Compound	Space group	System	Functional	Remark	Result	measured
monoclinic CGe3PbSi2Sn	Cm, #8	-	SCAN+rVV10	-	density of states within about 0.4 eV of the Fermi level 0.118 states/eV per atom	-
tetragonal BC2In2	I4/mmm, #139	-	HSE12	without LO-TO splitting	highest zone-center phonon frequency 1514 cm-1	-
Ti5Nb	P6/mmm	-	HSE06	-	bulk modulus 136 GPa	-
orthorhombic AuLaSSrTe2	Cmcm, #63	biaxially strained by +0.8% in the (001) plane	PBEsol	without LO-TO splitting	highest zone-center phonon frequency 244 cm-1	-
hexagonal AsBe2Cs2P	P-6m2, #187	-	r2SCAN	without LO-TO splitting	highest zone-center phonon frequency 552 cm-1	-
tetragonal As2Si2TaV	P4mm, #99	-	HSE06	-	density of states within about 0.2 eV of the Fermi level 0.182 states/eV per atom	-
tetragonal AgCuGeS4Zn	I-4, #82	-	LDA	-	bulk modulus 85 GPa	-
tetragonal Ge2NbTaZr2	P-4m2, #115	-	HSE06	-	calculated band gap 0.00 eV	-
tetragonal Cl4Rb2Yb	I4/mmm, #139	-	PET-OMat-S (machine-learned potential)	without LO-TO splitting	highest zone-center phonon frequency 263 cm-1	-
cubic copper(I) tetracyanoborate	P-43m, #215	uniaxial strain ε = -1.5% along [001]	r²SCAN+D4	-	static dielectric constant 3.3	-
monoclinic BaCaSe4Sr2	P2/m, #10	uniaxial strain ε = -2% along [100]	PBEsol	-	volume 29.8 Å³/atom	-
monoclinic As2In6S3Se	C2, #5	-	LDA	-	density of states within about 0.4 eV of the Fermi level 0.272 states/eV per atom	-
rhombohedral cadmium(II) selenide	R3m, #160	uniaxial strain ε = -3% along [1-100]	PET-MAD-S 1.6 (machine-learned potential)	-	lowest optical phonon at the zone centre (negative if imaginary) 22.33 cm⁻¹	-
trigonal CHf3N3Nb	P3m1, #156	cell parameters taken from Hf3ZrCN3	PBEsol	-	density of states within about 0.2 eV of the Fermi level 0.225 states/eV per atom	-
rhombohedral CdIn4P4S	R3m, #160	-	WC	-	formation energy -0.28 eV/atom	-
tetragonal barium monoaluminate	I4_1/a, #88	-	r2SCAN	-	formation energy -2.86 eV/atom	BaAl2O4 (P63): formation enthalpy = -2324 kJ/mol (298 K, Kubaschewski's thermochemical tables)
rhombohedral InO3Sb	R3m, #160	-	mBJ	-	hole mass (harmonic mean over directions) 2.411 m_e	-
hexagonal titanium(II) sulfide	P-6m2, #187	-	PET-OMAD-S (machine-learned potential)	-	volume 14.3 Å³/atom	TiS (R-3m): volume = 14.86 Å³/atom (diffraction)
trigonal As2Ga3N	P3m1, #156	-	PBEsol	-	volume 18.7 Å³/atom	-
orthorhombic PdV5	Cmmm, #65	uniaxial strain ε = -2.25% along [001]	HSE06	-	volume 13.1 Å³/atom	-
VGa	Cmcm	+1.5% biaxial strain in the (001) plane	CHGNet 0.3.0 (machine-learned potential)	without LO-TO splitting	highest zone-center phonon frequency 240 cm-1	-
hexagonal FI2Y	P6_3/mmc, #194	biaxially strained by +3% in the (11-20) plane	rVV10	-	volume 29.6 Å³/atom	-
tetragonal MgRbSb	P4/nmm, #129	pressure: 0.5 GPa	r2SCAN	-	lattice constant a 4.862 Å; lattice constant c 8.486 Å; density 3.833 g/cm³; mean distance to the nearest neighbour 3.182 Å; shortest distance from Sb to its first shell of neighbours 2.919 Å; longest distance from Sb to its first shell of neighbours 2.919 Å	-
tetragonal AuLi5O2Te	P4/mmm, #123	-	PBEsol	-	formation energy -1.28 eV/atom	-